PBE+D3(BJ) predicts that ordered ZrSnS0.5Se3.5 [Cm] has an average spacing between adjacent layers of 5.958 Å.
DFT (PBE) predicts that Li3NbTe4 [P-43m] has an electron band mass of 1.18 m₀.
HSE06 hybrid DFT predicts that α-V2O5 has a calculated smallest valence-to-conduction band gap at the same k-point of 3.638 eV. Experimentally, V2O5 (Pmmn) has a smallest direct gap of 2.3 eV (powder, diffuse reflectance).
r2SCAN meta-GGA gives the (100) surface of HfZrN [Cmmm] (11.2 Å thick) a mean nearest-neighbour (NN) spacing of 2.217 Å, a z_max − z_min of the slab's atomic positions of 10.27 Å and a closest atom–atom distance of 2.142 Å.